Formula & Symmetry & System & Method & Volume per atom [A^3/atom] & measured \\
\hline
tetragonal Al8NiCuMo2 & P4/mmm, No. 123 & -2.4% biaxial strain in the (100) plane & EAM (force field) & 20.0 & - \\
monoclinic Al5HfCaSb5 & Cm, No. 8 & -0.5% biaxial strain in the (010) plane & PBEsol & 22.6 & - \\
wurtzite GaP & P63mc & +1.6% uniaxial strain along [11-20] & LDA & 19.9 & unstrained GaP (F-43m): volume = 20.24 Å³/atom (diffraction) \\
orthorhombic IrRu3 & Pmm2, No. 25 & - & PBE & 13.9 & - \\
NiAs-type MoN & P63/mmc & -1.6% biaxial strain in the (10-10) plane & PET-OMat-S (machine-learned potential) & 9.9 & unstrained MoN (P63mc): volume = 10.01 Å³/atom (diffraction) \\
rhombohedral TiPbSb2 & R3m, No. 160 & - & vdW-DF-cx & 35.8 & - \\
orthorhombic ordered Hf0.5Zr0.5MoSi & Pmc2_1, No. 26 & -0.8% biaxial strain in the (001) plane & PBEsol & 16.2 & - \\
cubic stannic selenide & Pa-3, No. 205 & - & revPBE+D3(BJ) & 24.4 & SnSe2 (P-3m1): volume = 25.73 Å³/atom (diffraction) \\
tetragonal Al3TaTi2 & P4/mmm, No. 123 & - & LDA & 15.6 & - \\
rhombohedral ordered In0.5Ga1.5O3 & R3, No. 146 & - & SevenNet-l3i5 (machine-learned potential) & 10.8 & - \\
orthorhombic SnAu2Te3 & Imm2, No. 44 & - & PBEsol & 31.9 & - \\
hexagonal CdSiSe2 & P-6m2, No. 187 & - & LDA & 24.0 & - \\